DFT results

Within PET-OMAD-S (machine-learned potential), Cs2PbSnCl6 in P4/mmm is found to have a volume of 34.5 Å^3/atom. Within PET-OMAD-S (machine-learned potential), zinc-blende Si0.5Ge0.5 in F-43m, no. 216 is found to have a volume of 21.2 Å^3/atom. Experiment gives CrReO4 (C2/m) a volume of 10.23 Å³/atom (diffraction). Within WC, CrReO4 in P-43m is found to have a volume of 13.6 Å^3/atom. Experimentally, RbCl (Fm-3m) has a volume of 35.60 Å³/atom (diffraction). Within MACE-MPA-0 (machine-learned potential), rubidium chloride in Pm-3m, no. 221 is found to have a volume of 31.7 Å^3/atom. OsFe3B4 in Pm was studied in PET-OMat-S (machine-learned potential), where its volume equals 8.6 Å^3/atom. Experimentally, Ca3NAs (Pnma) has a volume of 21.54 Å³/atom (diffraction). Within PBE, Ca3NAs in Pm-3m, no. 221 is found to have a volume of 21.7 Å^3/atom. VWSi4 in P-1, no. 2 was studied in PET-OMAD-S (machine-learned potential), where its volume equals 13.0 Å^3/atom. Within PET-OMAD-S (machine-learned potential), Hf2ZrTiO8 in P-42m is found to have a volume of 10.6 Å^3/atom.